Formula & Symmetry & Functional & Remark & Result & observed \\
\hline
ZnRh₂Ba₂ & #71 & PET-MAD-S 1.6 (machine-learned potential) & - & volume per atom 24.3 Å3/atom & - \\
Co₆MnV & #187 & DFT (r2SCAN) & - & elastic stiffness c33 561.8 GPa; elastic stiffness c44 124.4 GPa; Poisson's ratio from the Hill-averaged bulk and shear moduli 0.276; longitudinal acoustic velocity (polycrystalline average) 7.247 km s⁻¹; polycrystalline shear wave velocity 4.030 km s⁻¹; elastic-constant Debye temperature TD 615.5 K & - \\
WFeCo6 & P4/mmm & MACE-MPA-0 (machine-learned potential) & not the ground state & bulk modulus 193 GPa & - \\
Sr2NCl & R-3m & DFT (r2SCAN) & - & volume per atom 23.1 Å3/atom & volume 22.81 Å³/atom (diffraction) \\